Calculated properties

AlTaF₆ (Fm3̄m) was studied in WC, where its volume equals 22 Å³/atom.
Ni₄Mn (I4/m) was studied in MEAM (force field), where its volume equals 11 Å³/atom.
Within mBEEF, ordered Hf₁.₅Zr₀.₅N (Amm2) is found to have a volume of 15 Å³/atom.
Pb₂SrBaO₆ (Imm2) was studied in GGA-PBEsol, where its volume equals 15 Å³/atom.
wurtzite zinc telluride (P6₃mc) was studied in AM05, where its volume equals 28 Å³/atom. In the lab, it shows a volume of 27.59 Å³/atom (diffraction).
Within HSE06 hybrid DFT, Ni₅Mn (P2/m) is found to have a volume of 12 Å³/atom.
HgCu₂GeTe₃Se (Cm) was studied in r2SCAN meta-GGA, where its volume equals 27 Å³/atom.
Ti2PtRe (P4/mmm) was studied in r2SCAN meta-GGA, where its volume equals 15 Å³/atom.
AgK₂RbO₂ (I4/mmm) was studied in HSE06 hybrid DFT, where its volume equals 23 Å³/atom.
InYBr₆ (C2) was studied in SCAN+rVV10, where its volume equals 33 Å³/atom.
Within GGA-PBEsol, SnMg₄GeO₈ (F4̄3m) is found to have a volume of 11 Å³/atom.
Within GGA-PBEsol, Ni₂ScYMg (I4̄m2) is found to have a volume of 18 Å³/atom.